RbSmSe2 [R-3m] by PBEsol → volume per atom 31.2 Å³ per atom; vs observed: volume 31.26 Å³/atom (153 K, diffraction)
MgSbSe₂I [C2/m] by PET-OMat-S (machine-learned potential) → volume per atom 28.8 Å³ per atom
BaPd₂Al [Pmmn] by SevenNet-l3i5 (machine-learned potential) → volume per atom 24.5 Å³ per atom
ZrTiV4N2 [Imma] by PBEsol → volume per atom 12.1 Å³ per atom
In₃GaV₄O₁₆ [C2] by HSE06 → volume per atom 10.6 Å³ per atom
vacancy-ordered double perovskite rubidium hexachlorostannate by PBEsol → volume per atom 28.6 Å³ per atom; vs observed: volume 28.94 Å³/atom (diffraction)
V2MoSi [P42/mmc] by HSE06 → volume per atom 13.2 Å³ per atom
AgSi₂As₃ [Cc] by PET-MAD-S 1.6 (machine-learned potential) → volume per atom 22.4 Å³ per atom
Mn₂IrCo₂CuAl₂ [P4̄m2] by PBEsol → volume per atom 12.1 Å³ per atom
SrMg₂Sb₂O₈ [P3̄] by PBEsol → volume per atom 17.3 Å³ per atom
LaY₂O₄I [P4/mmm] by SevenNet-l3i5 (machine-learned potential) → volume per atom 19.8 Å³ per atom
La2Cu7AgSi4 [Cm] by r²SCAN → volume per atom 15.9 Å³ per atom
K₃LaBr₆ [R3̄] by r²SCAN → volume per atom 40.9 Å³ per atom
YCo2Si2 [I4/mmm] by PBEsol → volume per atom 14.3 Å³ per atom
Cd₅Pb₃Sn₂Se₄Te₆ [C2] by PBEsol → volume per atom 27.8 Å³ per atom
Ba₃ZnInGe₂ [C2/c] by r²SCAN → volume per atom 33.0 Å³ per atom